Calculated properties

Q: What does PET-OMat-S+D3(BJ) (machine-learned potential) give for a S_As center in rhombohedral As2 Li4 Sr1 in R-3m (1 in every 14 substituted)?
A: The substitution energy is -1.26 eV.

Q: What does LAK give for a (1 1 0) slab of orthorhombic Br2 Cl2 Cu1 Rb2 in Cmce (d_slab = 9.8 Å) (remark: doubtful)?
A: The calculated band gap is 0.82 eV.
Experiment gives bulk Br2 Cl2 Cu1 Rb2 (Cmce) an optical gap of 1.88 eV (powder, called the band gap by the source).

Q: What does HSE06 hybrid DFT give for orthorhombic Bi1 Ca1 Na3 Sb2 Sr2 in Amm2 (remark: doubtful: it includes the strain energy of another functional's geometry)?
A: The energy of formation is -0.89 eV/atom.

Q: What does DFT-LDA give for a neutral V_Y center (next to 12 Ni and 4 Y) in monoclinic Mg1 Ni8 Y3 in Cm (36-atom simulation cell)?
A: The density of states within about 0.4 eV of the Fermi level is 0.890 states/eV per atom.

Q: What does DFT (PBEsol) give for monoclinic Ge1 S1 Sc6 Te4 in C2/m?
A: The energy of formation is -1.29 eV/atom.

Task: estimate the DFT (PBEsol) result for a sheet of NbS2Br2.
Answer: electron affinity 4.01 eV

Q: What does r2SCAN meta-GGA give for orthorhombic Ge1 Mn6 V5 in Cmmm (remark: doubtful)?
A: The density of states within about 0.4 eV of the Fermi level is 0.465 states/eV per atom, the spin polarisation near the Fermi level is 25.49 % and the largest spin moment on one atom is 2.979 μB.

Task: estimate the r2SCAN meta-GGA result for Hf substituting for Y (site 2 of 2) in Y3GeTe2 in C2/m (1 in 18).
Answer: lattice constant a 7.401 Å, lattice constant b 12.82 Å, lattice constant c 7.498 Å, mean distance from the doped site to its 6 nearest neighbours 2.967 Å and change in volume per atom -1.055 %

Q: What does LAK give for Ta2MoWN2 in P4mm (remark: doubtful: it includes the strain energy of another functional's geometry)?
A: The energy of mixing from TaMoN and TaWN in the P4/nmm structure is -2.151 meV/atom.

Q: What does HSE06 hybrid DFT give for Pt substituting for Ag in chalcopyrite AgGaS2 in I-42d (1 in 8)?
A: The calculated widest gap near the Fermi level is 1.344 eV, the calculated gap between filled and empty levels is 1.344 eV, the net spin moment of the cell is 1 μB and the largest spin moment on one atom is 0.590 μB.
In experiments on undoped AgGaS2 (I-42d), the band gap is 2.73 eV (direct).

Q: What does HSE06 hybrid DFT give for orthorhombic O1 Sn1 in P212121?
A: The calculated band gap is 1.44 eV.
In experiments on O1 Sn1 (P4/nmm), the band gap is 0.7 eV.

Task: estimate the r2SCAN meta-GGA result for an Ag_Se center (site 2 of 3) in monoclinic Hf1 Se3 in P21/m (1 in every 24 substituted).
Answer: calculated gap between filled and empty levels 0.000 eV